Zn2Si2P3Sb (C2, monoclinic) | HSE | theoretical minimum direct energy gap 1.549 eV | orientationally averaged effective hole mass (harmonic average) 0.248 mₑ
Ba3SiN3 (R-3) | MACE-MPA-0+D3(BJ) (machine-learned potential) | cell volume per atom 22 Å^3/atom
WIrCo2 (Cmcm, orthorhombic), (010) in-plane biaxial strain of +1.6% | PBEsol+SOC | electronic DOS in a window of about ±0.2 eV centered on the Fermi energy 0.816 states/eV per atom | maximum site-projected spin moment 0.334 Bohr magnetons | largest single-atom μ_orb (magnitude) 0.014 Bohr magnetons
C18H16N2O4 (P-1, triclinic), (100) plane strained biaxially by -3%, remaining dimensions unchanged | r²SCAN (remark: doubtful) | CBM effective mass 3.30 mₑ
Ca3ZrTiRuO9 (Amm2, orthorhombic) | GGA-PBEsol (remark: doubtful) | ΔE_f -2.7 eV/atom
Hf2Sn2S5Se3 (P3m1, trigonal) | LDA | theoretical band gap 0.4 eV
UIr2Ge2 (I4/mmm, tetragonal), (001) in-plane biaxial strain of +2% | GGA-PBEsol (remark: not the ground state) | cell volume per atom 17 Å^3/atom
TaPt3 (Pm-3m), -2% biaxial strain in the (110) plane | HSE | electronic DOS in a window of about ±0.2 eV centered on the Fermi energy 0.737 states/eV per atom | mean carrier speed at the Fermi energy 3.699 10⁵ m/s
TaNiP (Pnma, orthorhombic) | r²SCAN | electronic DOS in a window of about ±0.4 eV centered on the Fermi energy 0.301 states/eV per atom
C5H4Br2OS2 (C2/c, monoclinic), pressure: 2 GPa | HSE06+D3(BJ) | cell volume per atom 13 Å^3/atom; vs experiment: C5H4Br2OS2 (C2/c) at ambient pressure: volume 15.00 Å³/atom (100 K, diffraction)
LiBi (P63/mmc) | SevenNet-l3i5 (machine-learned potential) | cell volume per atom 23 Å^3/atom
Ca2CuRh3 (R-3m) | GGA-PBEsol | cell volume per atom 17 Å^3/atom